| crystal | space group | case | theory | calculated energy band gap [eV] | observed |
|---|---|---|---|---|---|
| SrMg<sub>2</sub>Si<sub>2</sub>O<sub>7</sub> | #44 | - | r2SCAN | 4.52 | - |
| SnPtS<sub>3</sub>Se | #12 | - | TASK | 1.23 | - |
| ZnTiN<sub>2</sub> (zinc titanium nitride) | #122 | +4.5% biaxial strain parallel to (001) | SG4 | 1.78 | - |
| YCuTe2O8 | P-1, No. 2 | keeping the YCuW2O8 lattice | r2SCAN | 0.00 | - |
| ScInAl<sub>2</sub>N<sub>4</sub> | #115 | - | PBEsol | 1.91 | - |
| In<sub>2</sub>B<sub>2</sub>PSb<sub>3</sub> | #156 | - | HSE06 | 0.00 | - |
| Ru<sub>2</sub>GeZn | #123 | - | optB86b-vdW | 0.00 | - |
| Ta3NbRh4In2 | Amm2 | - | LDA | 0.00 | - |
| Sr<sub>2</sub>Ca<sub>2</sub>Sb<sub>2</sub>S | #139 | using the Sr<sub>2</sub>Ca<sub>2</sub>Bi<sub>2</sub>S cell parameters | LDA (VWN) | 0.84 | - |
| Ag<sub>4</sub>Al<sub>3</sub> | #71 | (001) in-plane biaxial strain of +2%, no out-of-plane cell relaxation | PBEsol | 0.00 | - |
| Sc<sub>2</sub>ZnSnO<sub>6</sub> | #146 | - | PBEsol | 3.00 | - |
| Sc2PtCuAl4 | Amm2 | - | HSE06 | 0.00 | - |
| Mg<sub>2</sub>CdHg<sub>2</sub>Te<sub>5</sub> | #160 | - | HSE06 | 0.90 | - |
| InGaTe3 | Cmc21 | - | HSE06+D3(BJ) | 0.92 | - |
| Cd4PbS3Te2 | R3m | - | PBEsol | 0.25 | - |
| NaBeAs | #187 | - | HSE06 | 1.05 | - |
| Zr<sub>2</sub>CoNi | #11 | 8 GPa | r²SCAN-L | 0.00 | - |
| FrRbK<sub>2</sub>OBr<sub>2</sub> | #107 | - | DSH | 4.22 | - |
| In<sub>2</sub>B<sub>5</sub>P<sub>3</sub>As<sub>4</sub> | #160 | - | HSE06 | 0.00 | - |
| BaSe<sub>3</sub> (barium triselenide) | #12 | - | r²SCAN+D3(BJ)-ATM+SOC | 0.00 | BaSe3 (P-421m): band gap = 1.6 eV (powder, optical absorption edge) |
| Ca<sub>3</sub>Sn<sub>2</sub>PbTe<sub>6</sub> | #12 | - | SCAN | 0.50 | - |
| La<sub>2</sub>Mn<sub>2</sub>O<sub>3</sub>Te<sub>2</sub> | #139 | -2.4% biaxial strain parallel to (100) | HSE06 | 2.13 | - |
| α-carbon monoxide | - | 1 GPa | rVV10 | 5.45 | - |
| HfNb<sub>2</sub>Se<sub>5</sub>Te | #8 | - | MN12-SX | 0.00 | - |